Simulation summary

SrAl2Si2 in P-3m1, at 2 GPa by AM05 -> calculated electronic band gap 0.00 eV
Cd$_2$CaBaSi$_2$ in Pmm2 by SCAN (remark: doubtful: it includes the strain energy of another functional's geometry) -> ΔH$_f$ -0.33 eV/atom
diamond cubic silicon by DFT (LDA) -> Hill shear modulus 65.83 GPa, Young's modulus (Voigt–Reuss–Hill average) 161.0 GPa, C11 164.0 GPa, C12 63.14 GPa, C44 78.70 GPa; vs measured: shear modulus 66.2 GPa, Young's modulus 162 GPa, C11 166 GPa (single crystal, 300 K), C12 63.9 GPa (diamond, 300 K), C44 79.6 GPa (single crystal, 298 K, adiabatic)
AlGa$_2$InAs$_4$ in P$\bar{4}$m2, ε_[100] = -3.6%, uniaxial by GFN1-xTB (tight binding) -> min. optical phonon freq. at Γ (imag. as negative) 25.39 1/cm
δ-titanium mononitride by RPBE -> C44 159.0 GPa; vs measured: C44 163 GPa (cubic)
MgHgSeTe in P4/mmm by DFT (LDA) -> ΔH$_f$ -0.52 eV/atom
Al$_2$CuRu in P4/mmm by DFT (LDA) -> min. optical phonon freq. at Γ (imag. as negative) 146.8 1/cm
SnPb$_3$S$_4$ in P4/mmm, (110) plane strained biaxially by +2.4% by PET-OMat-S (machine-learned potential) -> strain energy E$_s$ 11.51 meV atom⁻¹, average in-plane stress (tensile positive) 2.720 GPa
Sn$_3$HfS$_8$ in I$\bar{4}$2m by DFT-PBE -> volumetric mass density 4.923 g cm⁻³, mean distance to the closest neighbouring atom 2.507 Å, lattice constant a 6.146 Å, cell length c 14.13 Å, avg. 1NN shell distance (Sn site) 2.743 Å
Sn$_2$Cu$_3$In$_3$ in Pmm2 by MACE-MPA-0 (machine-learned potential) -> ΔH$_f$ 0.16 eV/atom
SbBPAs in R3m by MACE-MPA-0 (machine-learned potential) (remark: without LO-TO splitting) -> highest phonon wavenumber at q = 0 (without LO–TO splitting) 392 1/cm
Bi$_2$ZrCu$_2$ in P$\bar{3}$m1 by DFT-r2SCAN -> calculated electronic band gap 0.00 eV
Ni$_{17}$Ho$_2$C$_3$ in R$\bar{3}$m by DFT-PBE -> lattice constant a 8.515 Å, cell length c 12.24 Å
pyrite-type PtP2 in Pa-3, +1.5% biaxial strain in the (001) plane by DFT-PBEsol -> volumetric mass density 9.024 g cm⁻³, mean distance to the closest neighbouring atom 2.265 Å, shortest P–X distance (X in the first shell) 2.200 Å, d$_{max}$ from P to its first coordination shell 2.418 Å, out-of-plane strain normal to (001) -0.524 %; vs measured: unstrained PtP2 (Pa-3): density 9.238 g/cm³ (300 K)
Sn3Si5 in R3m, +1.6% biaxial strain in the (0001) plane by MACE-MPA-0 (machine-learned potential) -> average volume per atom 26.2 Å3/atom
TaHf$_4$ in P$\bar{3}$m1, under an applied pressure of 0.5 GPa by DFT (LDA) -> lattice constant a 3.057 Å, cell length c 24.77 Å, volumetric mass density 14.83 g cm⁻³, mean distance to the closest neighbouring atom 3.018 Å, average distance from the Ta site to its 12 nearest neighbors 3.008 Å
zinc-blende mercuric selenide, (111) plane strained biaxially by -1.2% by DFT-PBEsol -> average volume per atom 28.6 Å3/atom; vs measured: unstrained HgSe (F-43m): volume 28.07 Å³/atom (diffraction)
NaGaTe2 in I-42d, on the lattice of AgGaTe2 by PBEsol+D3 -> calculated lowest direct band-gap energy E$_{dir}$ 2.037 eV
RhBaSrO$_4$ in I4mm, (001) plane strained biaxially by -2.4% by DFT-PBEsol -> lattice constant a 3.835 Å, cell length c 13.12 Å, volumetric mass density 6.748 g cm⁻³, mean distance to the closest neighbouring atom 2.152 Å, shortest Sr–X distance (X in the first shell) 2.590 Å, d$_{max}$ from Sr to its first coordination shell 2.717 Å
ordered Mg$_{0.25}$Zn$_{0.75}$O in P3m1, under biaxial strain of -3.6% in the (0001) plane, other dimensions fixed by PBE+D3(BJ) -> calculated lowest direct band-gap energy E$_{dir}$ 1.466 eV; vs measured: Mg0.25Zn0.75O (alloy, wurtzite, P63mc): band gap 3.8 eV (film, 300 K, optical absorption)
B2 AuLu by MACE-MPA-0 (machine-learned potential) -> Hill shear modulus 44.68 GPa, Young's modulus (Voigt–Reuss–Hill average) 116.2 GPa, C11 158.4 GPa, C12 66.41 GPa, C44 43.84 GPa, ν$_{VRH}$ 0.300
Nb$_4$TaZrN$_6$ in C2/m, under biaxial strain of +2% in the (100) plane, other dimensions fixed by DFT-r2SCAN -> calculated electronic band gap 0.00 eV
SnSi3O8 in Pmm2, -1% uniaxial strain along [001] by rigid-ion Morse (force field) -> strain energy E$_s$ 1.209 meV atom⁻¹, axial stress under uniaxial loading (tensile positive) -4.285 GPa
WVSSe$_3$ in P3m1 by rev-vdW-DF2 -> volumetric mass density 7.220 g cm⁻³, mean distance to the closest neighbouring atom 2.477 Å, lattice constant a 3.276 Å, cell length c 12.47 Å, average distance from the W site to its 6 nearest neighbors 2.560 Å